mBJ gives CdGa4Se7 (space group C2/c) a calculated band-gap energy of 1.07 eV. r2SCAN+rVV10 gives CaNiSi₂ (space group No. 194) a mean atomic volume of 17.1 A^3/atom. r²SCAN gives HgMg₂Zn₂SeTe₄ (space group No. 8) (biaxial ε∥ = +1%, (010) plane) a conduction-band effective mass of 0.11 m₀. PBEsol gives Sr2Ge3Se8 (space group C2/m) (at 1 GPa) a DOS within ~0.4 eV of EF of 0.322 states/eV per atom. PBEsol predicts that KAg₂PCl₆ (space group No. 146) has a calculated minimum direct band gap of 2.681 eV. PBEsol predicts that Os₂CoGe (space group No. 216) has a DOS within ~0.2 eV of EF of 1.310 states/eV per atom, an average electron speed at the Fermi level of 2.382 10⁵ m/s, a spin polarization ratio near the Fermi energy of -33.86 % and a largest atomic spin magnetic moment of 1.311 μB. r²SCAN gives Sr₃AsClBr₂ (space group No. 123) (biaxial ε∥ = +1%, (001) plane) a mean atomic volume of 34.7 A^3/atom. GW (G₀W₀@r2SCAN) predicts that Zr₄Pt₄SnGeSi₂ (space group No. 6) (uniaxially strained by +2.4% along [001], zero transverse strain) has a calculated minimum direct band gap of 1.484 eV. PBEsol+DMFT gives BaNbB4 (space group P6/mmm) a largest paramagnetic-state d-shell local moment at long times of 0.088 μB, a max. instantaneous d moment of 1.666 μB and a ratio of the quasiparticle effective mass to the band mass of 1.026. r²SCAN predicts that TiPd3 (space group Pmmn) has a formation enthalpy of -0.63 eV/atom. Experiment gives TiPd3 (P63/mmc) a formation enthalpy of -260 kJ/mol, or -0.6737 eV/atom (powder, direct synthesis calorimetry). PBEsol predicts that MnBBiO (space group No. 26) has a mean atomic volume of 17.0 A^3/atom. r²SCAN gives Pt₅Cu (space group No. 65) a ρ of 19.50 g/cm3, an average nearest-neighbor distance ⟨dNN⟩ of 2.717 Å, an a-axis length of 3.886 Å, a unit-cell parameter b of 11.71 Å, a c of 3.891 Å and a mean distance between the copper site and the 12 closest atoms of 2.733 Å.